DFT results

[r²SCAN] DyRhIn5 [P4/mmm]: Drude plasma energy = 4.9 eV, rms Fermi velocity = 0.82 ×10⁶ m/s, total density of states at E_F (spin up + spin down) = 0.31 per eV per atom, λ = 0.31, transport e-ph coupling strength (λ_tr) = 0.31, λ_tr-weighted median phonon energy = 11 meV
[r²SCAN] rock-salt SnAs [Fm-3m]: Drude plasma energy = 8.8 eV, rms Fermi velocity = 1.51 ×10⁶ m/s, total density of states at E_F (spin up + spin down) = 0.31 per eV per atom, λ = 0.55, transport e-ph coupling strength (λ_tr) = 0.63, λ_tr-weighted median phonon energy = 15 meV [measured: electron–phonon coupling constant 0.62 (by McMillan's formula, from transport and heat capacity measurements)]
[r²SCAN] NdNi2In [Pmma]: Drude plasma energy = 3.7 eV, rms Fermi velocity = 0.45 ×10⁶ m/s, logarithmic moment ω_ln of the Eliashberg function = 12 meV, λ-weighted rms phonon frequency √⟨ω²⟩ = 15 meV, product λ⟨ω²⟩ of electron-phonon coupling strength and mean-square phonon energy = 63 meV², phonon energy ħω where cumulative λ(ω) reaches λ/2 = 13 meV
[r²SCAN] Nb4CoP [P4/mcc]: Drude plasma energy = 2.4 eV, rms Fermi velocity = 0.21 ×10⁶ m/s, total density of states at E_F (spin up + spin down) = 0.73 per eV per atom, λ = 0.56, transport e-ph coupling strength (λ_tr) = 0.57, λ_tr-weighted median phonon energy = 19 meV
[r²SCAN] TmPtIn [P-62m]: Drude plasma energy = 4.0 eV, rms Fermi velocity = 0.44 ×10⁶ m/s, total density of states at E_F (spin up + spin down) = 0.69 per eV per atom, λ = 0.52, transport e-ph coupling strength (λ_tr) = 0.53, λ_tr-weighted median phonon energy = 11 meV
[r²SCAN] ScZrN2 [R-3m]: Drude plasma energy = 6.5 eV, rms Fermi velocity = 0.89 ×10⁶ m/s, total density of states at E_F (spin up + spin down) = 0.24 per eV per atom, λ = 0.54, transport e-ph coupling strength (λ_tr) = 0.66, λ_tr-weighted median phonon energy = 38 meV
[PBEsol with spin–orbit coupling] Ir2Si [Pnma]: Drude plasma energy = 2.7 eV, rms Fermi velocity = 0.28 ×10⁶ m/s, total density of states at E_F (spin up + spin down) = 0.48 per eV per atom, λ = 0.43, transport e-ph coupling strength (λ_tr) = 0.42, λ_tr-weighted median phonon energy = 14 meV
[PBEsol with spin–orbit coupling] Pt5InSi [P4/mmm]: Drude plasma energy = 3.8 eV, rms Fermi velocity = 0.42 ×10⁶ m/s, logarithmic moment ω_ln of the Eliashberg function = 11 meV, λ-weighted rms phonon frequency √⟨ω²⟩ = 15 meV, product λ⟨ω²⟩ of electron-phonon coupling strength and mean-square phonon energy = 68 meV², phonon energy ħω where cumulative λ(ω) reaches λ/2 = 10 meV